Simulation summary

Ta2Ir5RuSi4 (I4/mmm) was studied in hybrid DFT (HSE06), where its calculated energy band gap equals 0.00 eV.
Within DFT-PBEsol, ε-Ni3N (under uniaxial strain of +0.5% in the [1-100] direction) is found to have a calculated energy band gap of 0.00 eV.
AgCuS (Cmcm) (-3% biaxial strain parallel to (001)) was studied in hybrid DFT (HSE06), where its calculated energy band gap equals 0.53 eV. When unstrained AgCuS (room-temperature orthorhombic (beta), Cmc21) is measured, the band gap is 0.9 eV (optical diffuse reflectance).
ScBiS3 (R3c) (+1% biaxial strain parallel to (0001)) was studied in SCAN+rVV10, where its calculated energy band gap equals 1.91 eV.
Within DFT-PBEsol, AuIn2 (Fm-3m) (-1.5% biaxial strain in the (110) plane) is found to have a calculated energy band gap of 0.00 eV. When unstrained AuIn2 (Fm-3m) is measured, the band gap is 0 eV (a metal, no gap).
Within hybrid DFT (HSE06), ZnPo (P6_3mc) (+2% biaxial strain parallel to (0001)) is found to have a calculated energy band gap of 0.32 eV.
Within hybrid DFT (HSE06), Co4Au (I4/m) (no spin) is found to have a calculated energy band gap of 0.00 eV.
Fr2AsOF5 (I4mm) was studied in hybrid DFT (HSE06), where its calculated energy band gap equals 5.18 eV.